Calculated properties

DFT (PBEsol) gives In2Al3N5 (C2/m) (-1% biaxial strain in the (001) plane) a calculated band gap of 1.96 eV.
r2SCAN meta-GGA gives Sr3SnGe5P6 (Cm) a mass density of 4.493 g/cm^3, an average nearest-neighbour interatomic distance of 2.630 Å, a lattice parameter a of 6.810 Å, a lattice parameter b of 11.79 Å, a c lattice constant of 8.859 Å and an angle between the a and c axes of the conventional cell of 104.8 deg.
rev-vdW-DF2 predicts that a sheet of WReSe4 has a WF of 4.36 eV.
DFT (PBEsol) gives Nb5Fe (C2/m) a mass density of 8.887 g/cm^3, an average nearest-neighbour interatomic distance of 2.715 Å, a lattice parameter a of 10.08 Å, a lattice parameter b of 3.213 Å, a c lattice constant of 6.323 Å and an angle between the a and c axes of the conventional cell of 108.2 deg.
As measured, unstrained InTaO4 (P2/c) has a volume of 11.98 Å³/atom (diffraction). r2SCAN meta-GGA predicts that wolframite InTaO4 (+0.5% biaxial strain in the (001) plane) has a cell volume per atom of 12.2 Å³/atom.
r2SCAN meta-GGA gives MgIn2Se2Te2 (C2) (-3.6% biaxial strain in the (001) plane) a cell volume per atom of 31.2 Å³/atom.
rSCAN gives WNiP (P-62m) (-3.6% uniaxial strain along [0001]) a mean density of states in a window of roughly ±0.2 eV centred on EF of 0.672 states/eV per atom.
r2SCAN+D3(BJ) predicts that NiTeBr (C2/m) has a formation energy from the elements of -0.40 eV atom⁻¹.
optB88-vdW gives Mn2Fe5In (I4/mmm) a magnetic moment per atom of 1.38 μB/atom.
SevenNet-l3i5 (machine-learned potential) predicts that Fe2AuCo2NiGa2 (P-4m2) has a formation energy from the elements of -0.17 eV atom⁻¹.
SCAN0 gives ZrSn2S3Se3 (Cm) a calculated band gap of 1.93 eV.
PET-OMat-S (machine-learned potential) predicts that Mn2Fe4CoNi5 (Pmm2) has a G_VRH of 84.28 GPa, an isotropic Young's modulus in the Voigt–Reuss–Hill (VRH) scheme of 206.9 GPa, a ν (Hill average) of 0.228, a longitudinal sound velocity vl (polycrystalline) of 5.285 km/s, a speed of sound (shear waves, polycrystal) of 3.138 km/s and a Debye characteristic temperature from elastic data of 464.0 K.
rVV10 gives β-O (-2% biaxial strain in the (0001) plane) (remark: doubtful: two programs disagree under rVV10) a cell volume per atom of 17.1 Å³/atom.
DFT (PBEsol) predicts that Ga2AlB2N5 (R3m) (at 6 GPa) has a cell volume per atom of 8.8 Å³/atom.
OFR2 predicts that VSTe (R-3m) has a mean density of states in a window of roughly ±0.2 eV centred on EF of 0.660 states/eV per atom, a spin polarization near EF of 73.96 % and a maximum local spin moment of 1.264 μB.
MS2 gives double perovskite Ca3WO6 (+1.2% uniaxial strain along [100]) a calculated Eg^dir of 3.469 eV.
r2SCAN0 predicts that C2I4O2Pt2 (C2/c) (at 2 GPa) has a calculated Eg^dir of 3.407 eV.
DFT (PBEsol) predicts that In2ZrC (P63/mmc) (remark: without LO-TO splitting) has a top zone-centre optical mode of 402 cm^-1.
r2SCAN meta-GGA predicts that MgCu2SiS4 (I-42m) has a directional harmonic mean hole mass ⟨1/mh*⟩⁻¹ of 0.753 m0, a G_VRH of 31.56 GPa, an isotropic Young's modulus in the Voigt–Reuss–Hill (VRH) scheme of 83.71 GPa, an elastic stiffness constant C11 of 111.4 GPa and an elastic stiffness constant C12 of 71.56 GPa.
HSE06 hybrid DFT predicts that B2NP (Pmn21) (remark: doubtful) has an average electron effective mass of 0.65 m0.
DFT (PBEsol) gives GaAl2As3 (P3m1) (+3.6% biaxial strain in the (0001) plane) (remark: doubtful: two programs disagree under PBEsol) a strain-induced change in total energy of 27.24 meV atom⁻¹.
sX-LDA predicts that an atomically thin sheet of ordered GeSe0.5Te0.5 (remark: doubtful) has an electron affinity χ of 3.59 eV.
SevenNet-l3i5 (machine-learned potential) predicts that Ti5Mo2 (I4/mmm) (remark: doubtful: it relaxed to a cell whose proportions differ from the given one's by over 8%) has a formation energy from the elements of -0.06 eV atom⁻¹.
r2SCAN+D3(BJ) gives LuVBiO (Pmma) a formation energy from the elements of -1.63 eV atom⁻¹.